Computed values

compound, space group, system, theory, remark, calculated smallest direct gap [eV], experiment
ZrPbO₃, P4mm, -, r2SCAN, -, 3.065, -
MgZnO2, R3m, +1% biaxial strain in the (0001) plane, GW (G0W0 from PBEsol), -, 3.197, "MgZnO2 (alloy, P63mc): band gap 4.5 eV (film)"
AlGaYN₃, Cm, -, PBE, -, 2.568, -
MoO₂Br₂, -, 2D sheet, HSE06@PBE, -, 2.714, -
rock-salt LiBr, Fm3̄m, at 1.5 GPa, HSE06@PBE, -, 6.391, "LiBr (rock salt, Fm-3m) at ambient pressure: band gap 7.6 eV (mostly low-temperature values)"
HfSiO₄, Fmmm, +1.2% biaxial strain in the (100) plane, PBEsol, -, 4.199, -
TiWO5, Pmc21, -, PBE+U, -, 1.180, -
AlSc₂YN₄, P2/m, "-4.5% uniaxial strain along [010], other dimensions held", r2SCAN, -, 0.449, -
In3AlGa2N6, P31m, -1.5% uniaxial strain along [0001], PBE0@PBE, -, 2.376, -
MoWSeTe₃, P3m1, -1% biaxial strain in the (0001) plane, GW (G0W0 from PBEsol), -, 1.161, -
Ge₃Si₃N₈, Imm2, -, GLLB-SC, -, 3.990, -
3R-AlCuO₂, -, -, r2SCAN, -, 2.992, -
α-TiNBr, -, -1.5% biaxial strain in the (001) plane, HSEsol, -, 1.575, -
beta-Si3N4, P63/m, -, HSE06@PBE, -, 5.963, "Si3N4 (c (cubic), Fd-3m): band gap 4.8 eV"
Sr₂NaSiI, P4mm, +6.75% shear strain between [100] and [001], HSE06, -, 0.300, -
Mn2SeTe, P-6m2, -0.8% biaxial strain in the (0001) plane, r2SCAN, -, 1.164, "Mn2SeTe (alloy, P63mc): band gap 2.7 eV (film, UV-visible optical transmission)"
HgBr₂, P4₂/nmc, -1% biaxial strain in the (001) plane, GW (G0W0 from PBE), -, 2.415, unstrained HgBr2 (Cmc21): band gap 3.6 eV
trigonal NbLiO₃, -, -3% biaxial strain in the (0001) plane, HSE06@PBE, -, 5.532, "unstrained NbLiO3 (R3c): smallest direct gap 3.9 eV (single crystal, 298 K, direct transition)"
Tl₂TeCl₆, Fm3̄m, -2% uniaxial strain along [001], PBE0@PBE, -, 3.993, -
GaTlCs₂Br₃F₃, R3m, on the lattice of Cs2TlGaCl3F3, HSE06@PBE, -, 2.069, -
MoTe₂, -, 2D sheet, PBE, -, 1.082, -
GeSc₂Te₄, I4̄m2, -, optB88-vdW, -, 0.303, -
SnGeSiTe₆, Cc, -, RPBE, -, 0.540, -
In₂PAs, Pmn2₁, +2.25% shear strain between [010] and [001], GLLB-SC, -, 0.598, -
TiHfSrPbO₆, F4̄3m, -, PBE, -, 2.526, -
Y₃Si₆N₁₁, P4bm, "-2.25% biaxial strain in the (110) plane, other dimensions held", PBEsol, -, 3.135, -
ZrSrO₃, P4mm, at 5 GPa, r2SCANh, -, 5.205, -
ScSbSeTe₂, Cm, -, HSE06, "doubtful: the step to a band edge, which was taken from another method's bands, may not hold here", 0.555, -
AlN, P6̄m2, -, GW (G0W0 from PBE), -, 2.832, "AlN (F-43m): smallest direct gap 5.93 eV (film, spectroscopic ellipsometry)"
TiO₂, P6₂22, -2% biaxial strain in the (10-10) plane, B3LYP, -, 5.301, "unstrained TiO2 (anatase, I41/amd): smallest direct gap 3.5 eV"
Al2PAs, P3m1, on the lattice of Ga2PAs, PBE, -, 1.863, -
GaAlSc₂N₄, Pmmm, -, PBE0, -, 2.712, -